DFT results

## (1 0 0) ordered Cd0.4Hg0.6Se0.2Te0.8 surface in Imm2, film 4.6 angstroms in thickness
PBE results
conduction band minimum below the vacuum level: 3.6 eV

## epsilon-indium(II) selenide, ultrathin sheet, 2 layers thick
PBE+D3(BJ) results
conduction band minimum below the vacuum level: 4.6 eV
observed: InSe (layered, R3m): electron affinity 4.45 eV (few layers)

## (0 0 1) ordered Ge0.5Si0.5O2 surface in P21, film 7.0 angstroms in thickness
PBE+D3(BJ) results
conduction band minimum below the vacuum level: 5.1 eV

## (0 1 0) InGaAlSb3 surface in Cm, film 19.9 angstroms in thickness
PBEsol results
conduction band minimum below the vacuum level: 4.1 eV

## (0 1 0) ordered Ga0.75Al0.25Sb surface in Cm, film 10.8 angstroms in thickness
PBE results
conduction band minimum below the vacuum level: 4.1 eV

## ordered MoS0.5SeTe0.5 in P21/m, ultrathin sheet, 2 layers thick
LDA results
conduction band minimum below the vacuum level: 4.3 eV

## (11-20) Sn3CGe2 surface in P3m1, film 8.3 angstroms in thickness
PBE results
conduction band minimum below the vacuum level: 4.2 eV

## (11-20) ordered Sn0.2Ge0.8S0.2Te0.8 surface in R3m, film 8.4 angstroms in thickness
HSE06 results
conduction band minimum below the vacuum level: 3.8 eV

## Si3Ge2Sn in P3m1, (11-20) surface, 8.0 Å film, hydrogen-capped
PBEsol results
conduction band minimum below the vacuum level: 3.5 eV

## boron nitride (BN) in Fmm2, ultrathin sheet, number of layers: 1
PBE0@PBE results
conduction band minimum below the vacuum level: 0.7 eV
observed: BN (cubic, F-43m): electron affinity -0.3 eV

## (1 0 0) beta-InGaO3 surface, film 6.4 angstroms in thickness
HSE06@PBE results
conduction band minimum below the vacuum level: 4.5 eV

## (0 1 0) ordered Mg0.5Zn0.5O surface in C2/m, film 7.6 angstroms in thickness
LDA results
conduction band minimum below the vacuum level: 4.5 eV

## (0 1 0) Ge2Sc2SeTe4 surface in Cm, film 8.6 angstroms in thickness
HSE06 results
conduction band minimum below the vacuum level: 3.6 eV

## (11-20) Li2SnN2 surface in P-3m1, film 9.8 angstroms in thickness
r²SCAN results
conduction band minimum below the vacuum level: 3.4 eV

## LiGaTe2 in R3m, (11-20) surface, 15.4 Å film
PBE results
conduction band minimum below the vacuum level: 4.7 eV

## (11-20) Si3GeSn2 surface in P3m1, film thickness: 6.2 Å, termination: H
PBE+D3 results
conduction band minimum below the vacuum level: 3.3 eV

## SnBiSbTe4 in R3m, ultrathin sheet, 2 layers thick
r2SCAN+rVV10 results
remark: doubtful
conduction band minimum below the vacuum level: 4.4 eV

## (11-20) ordered CdS0.5Se0.5 surface in R-3m, film 7.9 angstroms in thickness
r²SCAN results
conduction band minimum below the vacuum level: 4.8 eV

## (11-20) InScZnO4 surface in R3m, film 8.5 angstroms in thickness
PW91 results
conduction band minimum below the vacuum level: 3.3 eV

## (10-10) NaBaP surface in P-62m, film 13.6 angstroms in thickness
PBE results
conduction band minimum below the vacuum level: 1.8 eV

## MgZn2S2Se in P3m1, (11-20) surface, 4.0 Å film
HSE06@PBE results
conduction band minimum below the vacuum level: 3.1 eV

## trisilicon tetranitride (Si3N4), (0001)-oriented film, approx. thickness 7 Å, P instead of the outermost N
LDA results
conduction band minimum below the vacuum level: 4.7 eV

## (0 1 0) MgZn2O3 surface in Imm2, film 19.6 angstroms in thickness
HSE06@PBE results
conduction band minimum below the vacuum level: 4.5 eV

## (11-20) ordered Cd0.5Hg0.5Te surface in R3m, film 6.9 angstroms in thickness
PBEsol results
conduction band minimum below the vacuum level: 4.0 eV

## (1 0 0) NaAlSi surface in P4/nmm, film 4.1 angstroms in thickness
RPBE+D3 results
conduction band minimum below the vacuum level: 2.7 eV

## disilicon dinitride oxide (Si2N2O), (010)-oriented film, ≈8-Å-thick layer
PBE results
conduction band minimum below the vacuum level: 3.5 eV

## zinc monoxide (ZnO), (10-10)-oriented surface, film 11.4 angstroms in thickness
PBE+D3(BJ) results
conduction band minimum below the vacuum level: 4.9 eV
observed: electron affinity 4.6 eV ((10-10) face)

## K4NaCl5 in Immm, (010) surface, 9.2 Å film
PBEsol results
conduction band minimum below the vacuum level: 1.3 eV

## WSeTe in P-3m1, ultrathin sheet, 4 layers thick
rev-vdW-DF2 results
conduction band minimum below the vacuum level: 3.7 eV

## gallium(III) antimonide (GaSb), (110)-oriented film, ≈13-Å-thick layer
PBE results
conduction band minimum below the vacuum level: 4.1 eV

## (0 1 0) ordered Hf0.5Zr0.5O2 surface in Pc, film 10.5 angstroms in thickness
HSE06 results
remark: doubtful: the cells may differ in a second way, such as a distortion that only some of them made, so their differences needn't come from the stated change
conduction band minimum below the vacuum level: 2.8 eV

## Cd3HgCl5Br3 in Cm, sheet, 1 layer
LDA results
conduction band minimum below the vacuum level: 5.0 eV